We ran GGA-PBEsol on hexagonal tungsten monocarbide (space group P-6m2, #187) (+2.25% biaxial strain in the (10-10) plane, other dimensions held) and found that its minimum optical phonon frequency ω_min at the Γ point (imaginary modes negative) is 517.7 cm-1, its total EPC strength λ is 0.168 and its electron MFP at 300 K is 23.56 nm. We ran GGA-PBEsol on GaAlSb2 (space group P-4m2) and found that its incompressibility is 53 GPa. When zincblende cadmium(II) sulfide (space group F-43m, #216) (-2.25% biaxial strain in the (111) plane) is calculated with GGA-PBEsol, the theoretical smallest direct gap is 0.936 eV. In experiments on unstrained CdS (zincblende, F-43m), the band gap is 2.4 eV (300 K, direct). We ran SevenNet-l3i5 (machine-learned potential) on hcp Mg (space group P63/mmc) (+1% biaxial strain in the (0001) plane) and found that its volume is 23 Å3/atom. Experiment gives unstrained Mg (P63/mmc) a volume of 23.24 Å³/atom (diffraction). When cubic barium difluoride (space group Fm-3m, #225) (at 8 GPa) is calculated with PBE+D3(BJ), the theoretical band-gap energy is 7.2 eV. When BaF2 (Fm-3m) at ambient pressure is measured, the band gap is 10.6 eV. We ran GLLB-SC on ZnTe (zinc telluride) (at 1.5 GPa) and found that its electron effective mass is 0.11 m₀. Experimentally, ZnTe (F-43m) at ambient pressure has an electron mass of 0.124 m_e (conduction band edge). We ran PBE+SOC on kotulskite (palladium monotelluride) (space group P63/mmc, #194) (-3.6% uniaxial strain along [0001]) and found that its density of states N(E) averaged over approximately EF ± 0.2 eV is 0.517 states/eV per atom and its average vF is 5.681 10⁵ m/s. When delafossite copper(I) gallium oxide (+2.4% uniaxial strain along [0001]) is calculated with MS2, the electron effective mass is 0.44 m₀. When TiAlRu2 (space group P4/mmm, #123) is calculated with GGA-PBEsol, the Debye temperature from elastic wave velocities is 491.3 K. When ScInN2 (space group P-4m2, #115) is calculated with GGA-PBEsol, the electron effective mass is 0.27 m₀. We ran r2SCAN+SOC on WRu2Ag (space group Fm-3m) and found that its theoretical band-gap energy is 0.0 eV. We ran GGA-PBE on Li3In2 (space group R-3m, #166) (remark: doubtful: it includes the strain energy of another functional's geometry) and found that its heat of formation is -0.3 eV atom⁻¹. Experimentally, it has a formation enthalpy of -130.5 kJ/mol (298 K, solution calorimetry in liquid tin).